Experimentally, PtGe (Pnma) has a formation enthalpy of -0.47 eV per atom (by direct synthesis calorimetry). Calculations on MnP-type PtGe (space group No. 62) with DFT (r2SCAN) yield an energy of formation of -0.47 eV per atom. Calculations on RbTlS2 (space group P-6m2) with PBEsol+D3(BJ) yield a mean electron mass of 0.33 electron masses. Calculations on KHCl2 (space group R-3m) (on the lattice of TlHCl2) with DD-r2SCANH+SOC yield a theoretical band gap of 9.16 eV. With DFT (PBEsol), we obtain for monoclinic Ag2In2SeS3 (space group No. 5) (+1.5% biaxial strain in the (001) plane) an energy relative to the unstrained cell of 2.112 meV/atom and a mean in-plane stress, positive in tension of 0.916 GPa. Calculations on BaYAuTe3 (space group Cmcm) with MACE-MPA-0 (machine-learned potential) yield a bulk modulus of 35 GPa. With DFT (PBEsol), we obtain for orthorhombic Ni5Al (space group No. 65) (-4.5% uniaxial strain along [001], other dimensions held) a density of states within about 0.2 eV of the Fermi level of 1.093 states/eV per atom, a spin polarisation near the Fermi level of -38.48 %, a largest spin moment on one atom of 0.277 μB, an energy relative to the unstrained cell of 20.19 meV/atom and a uniaxial stress, positive in tension of -14.02 GPa. Calculations on trigonal BiSF (space group No. 156) with rVV10 yield a theoretical smallest direct gap of 1.489 eV. With SevenNet-0+D3(BJ) (machine-learned potential), we obtain for trigonal TeP2O6F2 (space group No. 147) (+1% biaxial strain in the (0001) plane) (remark: without LO-TO splitting) a top optical phonon of 954 cm⁻¹. Calculations on monoclinic Ca2HfVN4 (space group No. 10) (on the lattice of Ca2HfTaN4) with WC yield a net moment of 0.10 μB per atom. With DFT (PBEsol), we obtain for IrAgIn2 (space group Pmmm) (remark: without LO-TO splitting) a top optical phonon of 179 cm⁻¹. With r2SCAN+SOC, we obtain for HfFe5 (space group F-43m) a density of states within about 0.2 eV of the Fermi level of 0.379 states/eV per atom, a largest spin moment on one atom of 3.054 μB and a largest orbital moment on one atom, in size of 0.045 μB. Calculations on VZn2Ga (space group P4/mmm) with DFT (PBEsol) yield an elastic Debye temperature of 457.7 K.